We ran SCAN+rVV10 on trigonal MgGeZnSe<sub>3</sub> in P3m1 (at a pressure of 1.5 GPa) and found that its volume is 20.0 Å³ per atom. Experiment gives unstrained TeO2 (P41212) a volume of 14.70 Å³/atom (diffraction). When paratellurite (TeO<sub>2</sub>) (uniaxial strain ε = -2% along [001]) is calculated with DFT (LDA), the volume is 13.6 Å³ per atom. We ran rVV10 on Ti2SSe3 in P2/m and found that its volume is 22.1 Å³ per atom. As measured, AgGaSe2 (I-42d) has a volume of 24.26 Å³/atom (diffraction). When orthorhombic AgGaSe<sub>2</sub> in Ama2 is calculated with DFT-PBEsol, the volume is 24.6 Å³ per atom. When monoclinic HfZr<sub>3</sub>Si<sub>8</sub> in Cm (chemically ordered, Cm) is calculated with DFT-r2SCAN, the volume is 16.6 Å³ per atom. When rhombohedral MgZrO<sub>3</sub> in R-3c is calculated with DFT-r2SCAN, the volume is 12.1 Å³ per atom. When Fe2CoPd3Ni2 in R3m is calculated with DFT-r2SCAN, the volume is 12.8 Å³ per atom. We ran EAM (force field) on monoclinic FePt<sub>3</sub>Co<sub>8</sub> in P2/m and found that its volume is 11.9 Å³ per atom. We ran DFT-PBEsol on cubic Be<sub>3</sub>HgSe<sub>4</sub> in P-43m and found that its volume is 19.6 Å³ per atom. In experiments on unstrained KTaO3 (Pm-3m), the volume is 12.69 Å³/atom (298 K, diffraction). When cubic KTaO<sub>3</sub> in Pm-3m ((110) in-plane biaxial strain of +1%) is calculated with MACE-MPA-0 (machine-learned potential), the volume is 13.3 Å³ per atom. When trigonal AuIn<sub>2</sub>SnBi in P3m1 is calculated with DFT-PBEsol, the volume is 26.7 Å³ per atom. When orthorhombic Ti<sub>3</sub>SiB in Cmcm is calculated with r²SCAN+SOC, the volume is 14.2 Å³ per atom.